Kr (Fm-3m)
functional: HLE17
remark: doubtful: the result may owe much to the strain of another method's geometry
m_h* (harmonic average over directions): 4.027 m_e

L12 trinickel aluminide
functional: AM05
remark: doubtful: the smearing may have much effect on the result
net spin moment: 0.06 Bohr magnetons per atom
measured: saturation moment per atom = 0.0575 μB (L12)

Mn2Ir3Ge (P63/mmc)
functional: DFT-HSE06
remark: not the ground state
average volume per atom: 15.6 Å³ per atom

lime (calcium oxide), uniaxial [110] strain of +1.2%
functional: DFT-PBEsol
energy difference ΔE with respect to the unstrained lattice: 1.127 meV atom⁻¹
σ (uniaxial, tension positive): 2.259 GPa

Ag7Ni3 (C2/m)
functional: MACE-MPA-0 (machine-learned potential)
average volume per atom: 15.9 Å³ per atom

MnCu2B4 (Immm)
functional: DFT-PBEsol
net spin moment: 0.28 Bohr magnetons per atom

TiAl7 (Fm-3m), (001) in-plane biaxial strain of -1%
functional: DFT (LDA)
average volume per atom: 15.2 Å³ per atom

ScMn2Ga4 (I4/mmm)
functional: MS-B86bl
remark: doubtful: it includes the strain energy of another functional's geometry
E_form: -0.38 eV/atom

ordered Zn0.5Cd0.5Se2 (P21/c), strained +2.25% in shear between [001] and [010]
functional: DFT-PBEsol
remark: doubtful
m_e*: 0.28 m_e

ZrCu3S4 (P-43m), -0.5% biaxial strain in the (001) plane
functional: TM
calculated E_g: 0.00 eV

Ba4WSnO8 (P4/mmm)
functional: WC
density of electronic states g(E) within roughly 0.4 eV on either side of the Fermi level: 0.223 states/eV per atom

AuCu3-type UPb3 (Pm-3m)
functional: PBEsol+SOC
remark: not the ground state; doubtful
density of electronic states g(E) within roughly 0.2 eV on either side of the Fermi level: 1.611 states/eV per atom
largest atomic spin magnetic moment: 1.683 Bohr magnetons
magnitude of the largest atomic orbital magnetic moment: 2.934 Bohr magnetons
measured: ordered moment = 1.7 μB (polycrystal, for U, 4.2 K, powder neutron diffraction)